First-principles data

Crystal & Space group & Theory & Result & experiment \\
\hline
C$_2$NS$_2$Cl$_3$ & P$\bar{1}$ & r2SCAN+D4 & volume 20.7 Å³ per atom & C2NS2Cl3 (P212121): volume = 20.87 Å³/atom (193 K, diffraction) \\
MnO(OH) & C2/m & DFT (r2SCAN) & lead of parallel spins over the best other order -61 meV per magnetic atom & - \\
HfGeS$_3$ & Pnma & r2SCAN+rVV10 & volume 23.0 Å³ per atom & - \\
MgP$_2$O$_4$F$_4$ & C2/c & r2SCAN+rVV10 & volume 11.9 Å³ per atom & - \\